First-principles data

crystal  space group  system  expt.  method  remark  result
AgHgS  Ima2  -  -  SCAN+rVV10  -  electron effective mass 0.45 m_e
Hf4Si2CP  P-3m1  -  -  HSE06  -  lowest optical phonon at the zone centre (negative if imaginary) 66.15 cm⁻¹
LaFCl2  R3m  at a pressure of 4 GPa  -  HSE06+D3  doubtful: two programs disagree under rev-vdW-DF2  electron effective mass 0.91 m_e
gamma-MnO2  C2/m  -  volume = 9.73 Å³/atom (diffraction)  MACE-MPA-0 (machine-learned potential)  not the ground state  volume 10.4 Å³/atom
C8H6BrN3O2  P-1  at 1 GPa  -  r2SCAN0  -  calculated band gap 4.59 eV
NaAgI6  P-1  -0.75% (001) biaxial strain  -  LC-ωPBE  doubtful: it relaxed to a cell whose proportions differ from the given one's by over 8%  calculated band gap 5.42 eV
Hf2CoGe2  C2/m  at a pressure of 15 GPa  -  PBEsol  -  density of states within about 0.2 eV of the Fermi level 0.499 states/eV per atom
ScZrP2  R-3m  -1.2% uniaxial deformation along [0001]  -  r2SCAN  -  lattice constant a 3.755 Å; lattice constant c 18.20 Å; density 4.442 g/cm³; mean distance to the nearest neighbour 2.644 Å; shortest distance from P to its first shell of neighbours 2.642 Å; longest distance from P to its first shell of neighbours 2.649 Å
K2InBiCl6  R3  -  -  PBEsol  -  formation energy -1.39 eV/atom
Rb2LiPF6  Fm-3m  -  -  PBEsol  -  Poisson's ratio (Hill average) 0.301; longitudinal speed of sound in a polycrystal 4.336 km/s; transverse speed of sound in a polycrystal 2.312 km/s; elastic Debye temperature 318.6 K
Co4AgNi  P-6m2  -  -  r2SCAN+SOC  -  magnetic moment 1.30 μB/atom
Hf2WS5Te  P3m1  -  -  rVV10  -  lowest optical phonon at the zone centre (negative if imaginary) 19.76 cm⁻¹
TeSe2  C2  -  -  r2SCAN+D3(BJ)  -  bulk modulus 20 GPa
CoFe5  Amm2  +2.4% strain along [100], no Poisson relaxation  -  PBEsol  doubtful  mean distance to the nearest neighbour 2.418 Å; shortest distance from Co to its first shell of neighbours 2.422 Å; longest distance from Co to its first shell of neighbours 2.454 Å
Sr2SiO4  I4/mmm  -  Sr2SiO4 (phase not stated): formation enthalpy = -2304.5 kJ/mol (298 K)  HSE06  -  formation energy -2.92 eV/atom
GaAl3N2P2  P3m1  -0.75% (11-20) biaxial strain  -  HSE12  -  calculated band gap 0.32 eV
HfSe  P63/mmc  -  -  PBEsol  -  formation energy -1.20 eV/atom
K2NaNF6  Fm-3m  -  -  CAM-B3LYP  -  calculated band gap 7.25 eV
SnTe2  Pa-3  -  -  HSE06  doubtful  calculated band gap 0.21 eV
Cs2LiVI6  P-3m1  -  -  r2SCAN  -  density 4.483 g/cm³; mean distance to the nearest neighbour 3.070 Å; lattice constant a 8.186 Å; lattice constant c 6.926 Å; mean distance from the V site to its 6 nearest neighbours 2.798 Å
ordered Hf0.75Zr0.25O2  Amm2  +1% (001) biaxial strain  -  TM  -  calculated smallest direct gap 4.370 eV
Pt2Si3  P-4c2  -  -  r2SCAN  -  formation energy -0.16 eV/atom
ZrHf2TaSi4  Pmmm  -  -  PET-OMAD-S (machine-learned potential)  -  formation energy -0.48 eV/atom
Ta2Fe3Ni  R-3m  spins parallel  -  r2SCAN+SOC  -  density of states within about 0.2 eV of the Fermi level 0.802 states/eV per atom; largest spin moment on one atom 1.749 μB; largest orbital moment on one atom, in size 0.042 μB